{"compound": "rutile TiO2", "system": "(100) film strained 25% of the way to the lattice of RhO2, space group Pnn2, the ideal rutile cell's axes", "method": "PBEsol", "remark": "not checked against measurements", "unit-cell dimension a [Å]": 4.586, "unit cell parameter b [Å]": 4.562, "cell length c [Å]": 2.974, "formula unit volume V_fu [Å3]": 31.11}
{"compound": "lanthanum-doped wurtzite GaN (41.7% of cation sites)", "system": "cell and ions relaxed to zero stress, single Ga28La20N48 SQS cell", "method": "r²SCAN+rVV10", "remark": "not checked against measurements", "a-axis length [Å]": 3.519, "c-axis length [Å]": 5.591}
{"compound": "RP-type layered perovskite Sr3Hf2O7", "system": "orthorhombic Cmc2_1, stress-free, axes of the undistorted Ruddlesden-Popper cell, a ≤ b", "method": "r²SCAN+rVV10", "unit-cell dimension a [Å]": 4.079, "unit cell parameter b [Å]": 4.079, "cell length c [Å]": 20.845, "formula unit volume V_fu [Å3]": 173.37}
{"compound": "LaGeI", "space_group": "P-3m1", "experimental value": "a = 4.272, c = 11.835 Å", "method": "r²SCAN", "remark": "without dispersion, so weakly bound layers or chains may lie too far apart", "unit cell dimension a [Å]": 4.421, "unit cell dimension c [Å]": 11.986}
{"compound": "zincblende GaN with 4.17% of the cations replaced by Zn and 4.17% of the anions by O", "system": "cell and ions relaxed to zero stress, single Ga46Zn2N46O2 SQS cell", "method": "LDA", "remark": "not checked against measurements", "a-axis length [Å]": 4.460}
{"compound": "rutile TiO2 with 2 Ca_Ti and 2 V_O per 8-f.u. cell", "system": "lowest arrangement found, stress-free, space group Amm2, the ideal rutile cell's axes a ≤ b", "method": "LDA", "remark": "not checked against measurements; the rutile cell is probably only metastable; the rutile cell is partly reconstructed; its symmetry isn't settled", "unit-cell dimension a [Å]": 4.709, "unit cell parameter b [Å]": 4.709, "cell length c [Å]": 3.180, "formula unit volume V_fu [Å3]": 34.76, "maximum deviation of the cell angles from 90° [degrees]": 9.6}
{"compound": "ytterbium-doped wurtzite AlN (4.17% of cation sites)", "system": "cell and ions relaxed to zero stress, single Al46Yb2N48 SQS cell", "method": "r²SCAN+rVV10", "remark": "not checked against measurements", "a-axis length [Å]": 3.130, "c-axis length [Å]": 4.998}
{"compound": "NiAsSe", "space_group": "P213", "experimental value": "a = 5.847 Å (diffraction)", "method": "r²SCAN", "unit cell dimension a [Å]": 5.843}
{"compound": "Mg-Zr co-doped wurtzite GaN with 16.7% Mg and 16.7% Zr on the cation sites", "system": "(0001) film, -2% epitaxial strain, one Ga32Mg8Zr8N48 SQS supercell", "method": "PBEsol", "remark": "not checked against measurements", "a-axis length [Å]": 3.224, "c-axis length [Å]": 5.310}
{"compound": "Pca2₁ ZrO2 with an uncompensated oxygen-vacancy concentration of 3.12% of the O sublattice", "system": "(111)-oriented film, +2% biaxial strain, Zr32O62 supercell", "method": "r²SCAN+rVV10", "remark": "not checked against measurements", "a-axis length [Å]": 5.314, "b-axis lattice parameter [Å]": 5.103, "c-axis length [Å]": 5.099}
{"compound": "rs-GaN with 16.7 cation% In", "system": "cell and ions relaxed to zero stress, single Ga40In8N48 SQS cell", "method": "r²SCAN+rVV10", "remark": "not checked against measurements", "a-axis length [Å]": 4.296}
{"compound": "MoPt2", "space_group": "Immm", "experimental value": "a = 2.748, b = 3.915, c = 8.238 Å (diffraction, on the paper's own axes)", "method": "PBEsol", "remark": "the lattice has imaginary phonons at 295 K in one or more functionals", "unit cell dimension a [Å]": 2.746, "unit-cell parameter b [Å]": 3.9318, "unit cell dimension c [Å]": 8.2628}
{"compound": "Li-V co-doped wurtzite AlN with 16.7% Li and 16.7% V on the cation sites", "system": "cell and ions relaxed to zero stress, single Al32Li8V8N48 SQS cell", "method": "HSE06", "remark": "not checked against measurements; only r2SCAN+rVV10 found the lowest electronic state", "a-axis length [Å]": 3.149, "c-axis length [Å]": 4.957}
{"compound": "cation–anion codoped Pca2₁ ZrO2 (Ga on 12.5% of cation sites, F on 6.25% of anion sites)", "system": "cell and ions relaxed to zero stress, single Zr28Ga4O60F4 SQS cell", "method": "PBEsol", "remark": "not checked against measurements", "a-axis length [Å]": 5.283, "b-axis lattice parameter [Å]": 5.024, "c-axis length [Å]": 5.071}
{"compound": "SrGa2H2", "space_group": "P-3m1", "experimental value": "a = 4.393, c = 4.699 Å (diffraction)", "method": "r²SCAN", "unit cell dimension a [Å]": 4.377, "unit cell dimension c [Å]": 4.724}
{"compound": "wurtzite BeO with Zn on 4.17% of the cation sites", "system": "stress-free, one quasi-random Be46Zn2O48 cell", "method": "LDA", "remark": "not checked against measurements", "a-axis length [Å]": 2.688, "c-axis length [Å]": 4.367}
{"compound": "ZrO2 (polar orthorhombic, No. 29) doped with In and Nb on 12.5% and 12.5% of the cation sites respectively", "system": "cell and ions relaxed to zero stress, single Zr24In4Nb4O64 SQS cell", "method": "PBEsol", "remark": "not checked against measurements", "a-axis length [Å]": 5.263, "b-axis lattice parameter [Å]": 5.035, "c-axis length [Å]": 5.071}
{"compound": "TiO2 (rutile)", "system": "pseudomorphic (101) film on RuO2, P21/c phase, ideal rutile frame", "method": "r²SCAN+rVV10", "remark": "not checked against measurements", "unit-cell dimension a [Å]": 4.609, "unit cell parameter b [Å]": 4.466, "cell length c [Å]": 2.961, "formula unit volume V_fu [Å3]": 30.48, "maximum deviation of the cell angles from 90° [degrees]": 0.9}
{"compound": "Li-Zr codoped zincblende GaN with 2.08% and 4.17% of the cations replaced, respectively", "system": "cell and ions relaxed to zero stress, single Ga45Zr2LiN48 SQS cell", "method": "LDA", "remark": "not checked against measurements", "a-axis length [Å]": 4.478}
{"compound": "antimony-doped wurtzite GaN (16.7% of cation sites)", "system": "cell and ions relaxed to zero stress, single Ga40Sb8N48 SQS cell", "method": "r²SCAN", "remark": "not checked against measurements", "a-axis length [Å]": 3.265, "c-axis length [Å]": 5.272}
{"compound": "rs-Al0.67Sc0.33N with 2.08 cation% Y", "system": "cell and ions relaxed to zero stress, single Al31Sc16YN48 SQS cell", "method": "LDA", "remark": "not checked against measurements", "a-axis length [Å]": 4.198}
{"compound": "gadolinium-doped wurtzite GaN (8.33% of cation sites)", "system": "(0001) film, -2% epitaxial strain, one Ga44Gd4N48 SQS supercell", "method": "r²SCAN+rVV10", "remark": "not checked against measurements", "a-axis length [Å]": 3.170, "c-axis length [Å]": 5.289}
{"compound": "AlN:Sc (41.7 cat%), layered hexagonal structure with the layers fixed flat", "system": "on a wurtzite-phase (0001) template at +3% epitaxial strain, single quasirandom Al28Sc20N48 supercell", "method": "r²SCAN+rVV10", "remark": "not checked against measurements", "a-axis length [Å]": 3.407, "c-axis length [Å]": 4.369}
{"compound": "boron-doped wurtzite AlN (8.33% of cation sites)", "system": "(0001) film, +3% epitaxial strain, one Al44B4N48 SQS supercell", "method": "PBEsol", "remark": "not checked against measurements", "a-axis length [Å]": 3.162, "c-axis length [Å]": 4.815}
{"compound": "Hf9Ni11", "space_group": "I4/m", "experimental value": "a = 9.801, c = 6.532 Å (polycrystal, powder XRD)", "method": "r²SCAN", "unit cell dimension a [Å]": 9.808, "unit cell dimension c [Å]": 6.385}
{"compound": "Be-Zr co-doped wurtzite GaN with 8.33% Be and 8.33% Zr on the cation sites", "system": "cell and ions relaxed to zero stress, single Ga40Be4Zr4N48 SQS cell", "method": "PBEsol", "remark": "not checked against measurements", "a-axis length [Å]": 3.191, "c-axis length [Å]": 5.157}
{"compound": "layered hexagonal (held flat) AlN with Sc on 8.33% of the cation sites", "system": "clamped to the wurtzite phase's (0001) plane at +2% biaxial strain, one quasi-random Al44Sc4N48 cell", "method": "r²SCAN+rVV10", "remark": "not checked against measurements", "a-axis length [Å]": 3.205, "c-axis length [Å]": 4.320}
{"compound": "wurtzite AlN with Sc on 20.8% of the cation sites", "system": "stress-free, one quasi-random Al38Sc10N48 cell", "method": "PBEsol", "a-axis length [Å]": 3.205, "c-axis length [Å]": 5.002}
{"compound": "gadolinium-doped wurtzite GaN (33.3% of cation sites)", "system": "(0001) film, +3% epitaxial strain, one Ga32Gd16N48 SQS supercell", "method": "LDA", "remark": "not checked against measurements", "a-axis length [Å]": 3.474, "c-axis length [Å]": 5.133}
{"compound": "yttrium-doped wurtzite GaN (16.7% of cation sites)", "system": "(0001) film, -3% epitaxial strain, one Ga40Y8N48 SQS supercell", "method": "r²SCAN+rVV10", "remark": "not checked against measurements", "a-axis length [Å]": 3.186, "c-axis length [Å]": 5.372}
{"compound": "layered hexagonal (held flat) GaN with Mg on 4.17% of the cation sites and Ti on 4.17% of the cation sites", "system": "stress-free, one quasi-random Ga44Mg2Ti2N48 cell", "method": "r²SCAN+rVV10", "remark": "not checked against measurements", "a-axis length [Å]": 3.318, "c-axis length [Å]": 4.661}
{"compound": "Cs5Cd2Tl11", "space_group": "Amm2", "system": "a < c < b", "method": "r²SCAN", "unit cell dimension a [Å]": 5.701, "unit-cell parameter b [Å]": 18.348, "unit cell dimension c [Å]": 13.460}